Crystal  Symmetry  Case  measured  Functional  Remark  Result
monoclinic PtSnZrSe<sub>3</sub>Te<sub>3</sub>  Cm  +2.4% (100) biaxial strain  -  r2SCAN+D3(BJ)  -  a-axis lattice constant 36.53 Å; unit-cell edge length b 3.979 Å; length of lattice vector c 6.877 Å; crystal density 6.934 g/cc; ⟨d<sub>NN</sub>⟩ 2.707 Å; shortest Pt–neighbor distance in the first coordination shell 2.531 Å
tetragonal Mo<sub>3</sub>Ru<sub>5</sub>  P4/mmm  -  -  DFT-LDA  doubtful  near-Fermi-level density of states (DOS, window half-width ≈ 0.2 eV) 1.134 states/eV per atom
α-Ta<sub>2</sub>C  P-3m1  +3.38% shear, axes [1-100] and [0001]  -  HSE06 hybrid DFT  -  mean carrier speed at the Fermi energy 5.168 10⁵ m/s
TaP  I41md  -  bulk modulus 225 GPa (synchrotron XRD in a diamond anvil cell)  DFT (PBEsol)  -  incompressibility 220 GPa
trigonal Al<sub>2</sub>Co<sub>8</sub>MoW  P3m1  -  -  PET-OMat-S (machine-learned potential)  -  formation enthalpy -0.10 eV/atom
NaBaHgSb  F-43m  -  -  HSE06 hybrid DFT  -  V/N 32.8 A^3/atom
orthorhombic WTaC<sub>2</sub>  Imm2  -  -  DFT (PBEsol)  -  V/N 10.8 A^3/atom
tetragonal SnCoAg<sub>2</sub>S<sub>4</sub>  I-4  -  -  HSEsol  -  total magnetic moment per atom 0.00 μ_B/atom